r²SCAN gives SnLiAs (space group P63mc) a volume of 22.9 Å3/atom.
GGA-PBEsol gives ordered Hf0.5Zr0.5GeO4 (space group I-4m2) a long-wavelength refractive index n∞ averaged over polarisation directions of 2.108 and a ne − no of 0.118.
As measured, AgAlSe2 (I-42d) has a band gap of 2.55 eV. GGA-PBEsol gives silver aluminium selenide (space group P42/m) a calculated Eg (direct) of 2.793 eV.
SCAN gives OsNbLiSi (space group F-43m) a volume of 13.6 Å3/atom.
PET-OMat-S (machine-learned potential) predicts that InCu4Ca (space group F-43m) (uniaxially strained by +1.5% along [001], zero transverse strain) has an E_strain of 1.336 meV/atom and an axial stress under uniaxial loading (tensile positive) of 1.748 GPa.
GGA-PBEsol gives CaAuSb (space group P63mc) a lattice parameter a of 4.649 Å, a c-axis length of 7.611 Å, a calculated density of 8.363 g cm⁻³ and an avg. NN distance rNN of 2.864 Å.
r²SCAN predicts that RhFe2 (space group Fd-3m) has a ΔHf of 0.02 eV atom⁻¹.
r²SCAN gives ordered Sn0.2Si0.8C (space group I-4m2) a volume of 11.3 Å3/atom.
Measurements on unstrained AgGaS2 (chalcopyrite, I-42d) find an electronic permittivity of 5.7 and a refractive index of 2.4. GGA-PBEsol gives chalcopyrite silver thiogallate (uniaxially strained by +1.5% along [001], zero transverse strain) (remark: doubtful) a ⟨ε∞⟩ of 7.652 and a long-wavelength refractive index n∞ averaged over polarisation directions of 2.766.
GGA-PBEsol predicts that ordered Mg0.4Cd0.2Zn0.4O (space group Imm2) (remark: doubtful) has a ⟨ε∞⟩ of 4.479, a direction-averaged lattice contribution to the thermal conductivity at 300 K of 16.63 W/(m·K), an average κL at 300 K (isotopically pure) of 17.66 W/(m·K) and a long-wavelength refractive index n∞ averaged over polarisation directions of 2.116.
r²SCAN+D3(BJ) predicts that InPS3 (space group C2/m) has a frequency of the lowest Γ-point optical mode (negative values denote imaginary frequencies) of -245.0 1/cm.
HSEsol gives Ti4ZnAlN2 (space group P-6m2) a volume of 12.6 Å3/atom.
HSE12 gives AuTa (space group P4/mmm) a mean density of states in a window of roughly ±0.2 eV centred on EF of 0.471 states/eV per atom and an average Fermi velocity of 8.340 10⁵ m/s.
GGA-PBEsol predicts that SnBaO2 (space group Pmmn) has a volume of 23.7 Å3/atom.
GGA-PBEsol gives IrRbCs2O6 (space group Fm-3m) (remark: without LO-TO splitting) a highest phonon wavenumber at q = 0 (without LO–TO splitting) of 782 1/cm.
GGA-PBEsol predicts that AlGaBeSe4 (space group I-4) ((001) biaxial strain, ε = +0.8%) has a frequency of the lowest Γ-point optical mode (negative values denote imaginary frequencies) of 90.94 1/cm.
r²SCAN predicts that ZrAuAl (space group P63mc) (remark: doubtful) has a phonon-induced electrical resistivity parallel to the basal plane at 300 K of 40.41 micro-ohm cm, a phonon contribution to the c-axis resistivity at 300 K of 92.11 micro-ohm cm, an electron-phonon coupling strength λ of 0.230 and a 300 K electron mean free path of 17.81 nm.
HISS gives WMoIrRu (space group Pmmm) a calculated bandgap energy of 0.00 eV.
GGA-PBEsol predicts that Cu3Sc3SiGe2 (space group P-62m) has a mean density of states in a window of roughly ±0.2 eV centred on EF of 0.179 states/eV per atom, an arithmetic mean of the Voigt and Reuss shear moduli of 80.22 GPa, an isotropic Young's modulus in the Voigt–Reuss–Hill (VRH) scheme of 196.9 GPa, an elastic tensor component C11 of 209.3 GPa, an elastic tensor component C12 of 64.26 GPa and an elastic tensor component C13 of 80.06 GPa.
GFN1-xTB (tight binding) predicts that ZrTi2SnS8 (space group P2/m) (+1.5% biaxial strain in the (001) plane) (remark: doubtful: it relaxed to a cell whose proportions differ from the given one's by over 8%) has a calculated bandgap energy of 0.00 eV.
LDA predicts that ordered Al0.25In0.25Ga0.5P0.75As0.25 (space group Cm) has a calculated bandgap energy of 1.21 eV.
PBEsol+DMFT predicts that D019 InNi3 ((11-20) biaxial strain, ε = +3%) has a largest screened d-shell local moment in the paramagnetic phase of 0.209 μ_B, a largest instantaneous d-shell magnetic moment of 1.010 μ_B and a mass enhancement factor of 1.937.
vdW-DF-cx gives Ti6CSb (space group R-3) a ΔHf of -0.44 eV atom⁻¹.
r²SCAN gives MgCd6S7 (space group R3m) a θD from elastic constants of 229.5 K.